DFT results

Hf5Si3 (P63/mcm, No. 193), substitutional germanium on the silicon site (GeSi), 1 out of 18 by DFT (r2SCAN) -> density of states within about 0.4 eV of the Fermi level 0.449 states/eV per atom
MnV2B4 (Imm2, No. 44) by PBEsol+DMFT -> largest lasting moment of a d shell in the paramagnet 1.562 μB, largest instantaneous moment of a d shell 2.347 μB
Mn3FeNi2 (P4/mmm), (110) surface, 4.0 Å film by hybrid DFT (HSE06) -> work function 3.93 eV
SiO2 (C2/c, No. 15), substitutional niobium on the silicon site (NbSi) (site 1 of 2), 1 out of 18 by hybrid DFT (HSE06) -> calculated widest gap near the Fermi level 4.067 eV, calculated gap between filled and empty levels 2.731 eV, net spin moment of the cell 1 μB, largest spin moment on one atom 0.491 μB [experiment: undoped SiO2 (amorphous): band gap = 8.9 eV (approximate)]
hcp Ag (P63/mmc, No. 194) by HSE03 -> volume 17.8 Å³/atom [experiment: volume = 17.81 Å³/atom (diffraction)]
InAl3B2P6 (P1, No. 1), neutral aluminum vacancy (VAl) (site 2 of 3), 24-atom simulation cell by DFT (r2SCAN) (remark: doubtful: the cell, or its vacuum, may be too small for this result) -> mean outward shift of the defect site's first shell of neighbours 0.264 Å, largest shift of a host atom 0.712 Å
Fe4Al3Si (P4/mmm), (110) surface, 4.0 Å film by DFT (PBEsol) -> density of states within about 0.2 eV of the Fermi level 1.002 states/eV per atom, largest spin moment on one atom 1.998 μB
NiAlGe (F-43m, No. 216), (1 1 0)-oriented surface, thickness t = 7.9 Å by DFT (PBEsol) -> surface energy 1.58 J/m2